Calculated properties

At the LDA level, Rb3TaO8 [I-42m] (-1.2% strain applied along the [100] axis) shows a calculated smallest direct gap of 3.578 eV.

At the LDA level, rock salt SnAs shows an average volume per atom of 23 Å³ per atom.

At the PBE level, Ni6SiTe2 [I4mm] shows a density of states within about 0.2 eV of the Fermi energy of 0.585 states/eV per atom.

According to r2SCAN, YSc2In2N5 [R3m] has an enthalpy of formation of -1.2 eV per atom.

According to PBEsol, Pb3Ti2SnO9 [Pm] (+2% biaxial strain parallel to (001)) (remark: doubtful) has an electron effective mass of 3.08 mₑ.

At the PBEsol level, HfSi5C4Ge2 [P3m1] shows an enthalpy of formation of 0.1 eV per atom.

At the PBEsol level, TaSnS3Se [P3m1] (cell parameters taken from VSnS3Se) shows a calculated E_g of 0.0 eV.

At the r2SCAN level, ordered Ga1.5Al0.5O3 [Cm] (P = 4 GPa) shows a calculated E_g of 3.3 eV. Experimentally, Ga1.5Al0.5O3 (alloy, monoclinic beta, C2/m) has a band gap of 5.15 eV (film, XPS energy loss onset).

At the LDA level, carrollite (CuCo2S4) shows an average volume per atom of 14 Å³ per atom. Experimentally, it has a volume of 15.14 Å³/atom (diffraction).

According to r2SCAN, LiMnF3 [R-3] (-1.5% biaxial strain in the (11-20) plane, other dimensions held) has a mean nearest-neighbour distance of 1.965 Å, a shortest Li nearest-neighbour distance of 1.938 Å and a first-shell Li bond distance (max.) of 2.103 Å.

At the GW (G₀W₀@PBE) level, orthorhombic perovskite BaTiO3 (-0.8% biaxial strain parallel to (001)) shows a calculated smallest direct gap of 3.859 eV. In the lab, unstrained BaTiO3 (tetragonal, P4mm) shows a smallest direct gap of 3.05 eV (single crystal, 298 K, from k^2 extrapolation, optical absorption edge).

At the r2SCAN+D3(BJ) level, NbGe2Sb [P3m1] shows a density of 6.143 g/cc, a mean nearest-neighbour distance of 2.659 Å, a lattice constant a of 4.058 Å, a c of 20.47 Å and a mean first-shell distance ⟨R⟩ for the Nb site of 2.731 Å.

According to PBEsol, ZB GaAs has an average volume per atom of 23 Å³ per atom. In the lab, it shows a volume of 22.59 Å³/atom (diffraction).

At the PBE level, Ba3SnTi2O9 [P4/mmm] shows a density of 6.311 g/cc, a mean nearest-neighbour distance of 2.178 Å, a lattice constant a of 4.078 Å, a c of 12.19 Å and an average Ba-site bond length (12 nearest neighbors) of 2.880 Å.

At the PBEsol level, TiO2 [P3_121] (cell parameters taken from SnO2) shows a mean nearest-neighbour distance of 1.803 Å and an average Ti-site bond length (4 nearest neighbors) of 1.809 Å.

At the PBE level, Ta2VNbO10 [Amm2] (P = 10 GPa) (remark: doubtful) shows an electron effective mass of 1.65 mₑ.